DFT results

| compound | space group | system | method | remark | result | experimental value |
|---|---|---|---|---|---|---|
| Ca3Pt2Rh2Ge4 | No. 71 | neutral Pt-on-Rh antisite defect, calculated in a cell of 33 atoms | hybrid DFT (HSE06) | - | N(E) within ~0.4 eV of E_F 0.312 states/eV per atom | - |
| Fe | No. 225 | - | DFT (r2SCAN) | - | V/N 9.9 Å³ per atom | Fe (Im-3m): volume 11.78 Å³/atom (298 K, diffraction) |
| PbSnSSe (010) | No. 11 | film 8.4 angstroms in thickness | hybrid DFT (HSE06) | - | calculated bandgap 1.81 eV | - |
| Sr2AlO4 (100) | No. 139 | film 9.4 angstroms in thickness | hybrid DFT (HSE06) | - | calculated bandgap 0.00 eV | - |
| BaCuSi2P3 | P21/m | Pb substituting for Si, 1 in 8 | DFT (r2SCAN) | - | lattice parameter a 4.660 angstrom; unit cell dimension b 10.33 angstrom; c 6.967 angstrom; mean dopant–neighbour distance over the 4 closest atoms 2.634 angstrom; change in cell volume per atom 3.792 % | - |
| Pb6SeS2Br6 | C2/m | - | rev-vdW-DF2 | doubtful: it relaxed to a cell whose proportions differ from the given one's by over 8% | excess enthalpy over a mechanical mixture of R-3m Pb2SeBr2 and R-3m Pb2SBr2 1.534 meV atom⁻¹ | - |
| BaSrCaFeO6 | F-43m | neutral O vacancy, 30-atom cell, from the pure elements | DFT (r2SCAN) | - | formation energy -0.08 eV | - |
| KAg2PSe4 (100) | No. 121 | film 6.8 angstroms in thickness | HISS | - | calculated direct band gap 2.635 eV | - |
| Cu2In2SiS6 | No. 9 | neutral vacant In site (site 1 of 2), 44-atom simulation cell, with respect to the elemental phases | r2SCAN+rVV10 | doubtful: it includes the strain energy of another functional's geometry | formation energy 3.27 eV | - |
| Ba2Mg17 | No. 166 | neutral vacant Ba site, calculated in a cell of 38 atoms | mBEEF | - | N(E) within ~0.4 eV of E_F 0.489 states/eV per atom | - |
| Ag2HgO4 | No. 88 | neutral vacant Ag site, calculated in a cell of 28 atoms | hybrid DFT (HSE06) | doubtful | calculated widest gap in the density of states around E_F 0.749 eV | - |
| MgSO4 | No. 31 | - | HISS | - | calculated widest gap in the density of states around E_F 9.025 eV; calculated E_gap (HOMO-LUMO) 9.025 eV | - |
| InSiTeS2 | - | 2D sheet | vdW-DF3-opt2 | doubtful: it includes the strain energy of another functional's geometry | ΔE_mix vs. isostructural 2D InSiTe3 and 2D InSiS3 8.139 meV atom⁻¹ | - |
| L12-ordered CoPt3 | - | Zn substituting for Co, 1-in-8 replacement | DFT (r2SCAN) | - | N(E) within ~0.4 eV of E_F 0.795 states/eV per atom; DOS spin polarization near E_F -16.59 %; largest on-site spin moment 2.276 Bohr magnetons | - |
| Hf3SnN2 | P63/mmc | - | mBEEF | - | N(E) within ~0.4 eV of E_F 0.274 states/eV per atom | - |
| MoNi5 | No. 216 | Fe substituting for Mo, 1-in-4 replacement | DFT (PBEsol) | - | N(E) within ~0.4 eV of E_F 1.070 states/eV per atom; DOS spin polarization near E_F -4.41 %; total magnetization of the cell 5.55 Bohr magnetons; largest on-site spin moment 3.233 Bohr magnetons | - |